Calculated properties

| crystal | space group | case | method | remark | maximum zone-center phonon frequency (no LO-TO splitting) [cm⁻¹] | measured |
|---|---|---|---|---|---|---|
| GeBi2Te4 | R-3m, no. 166 | -3.6% uniaxial strain along [1-100] | r2SCAN+rVV10 | without LO-TO splitting | 157 | unstrained GeBi2Te4 (R-3m): highest zone-centre phonon = 159.8 cm⁻¹ (single crystal, 4 K, Raman scattering) |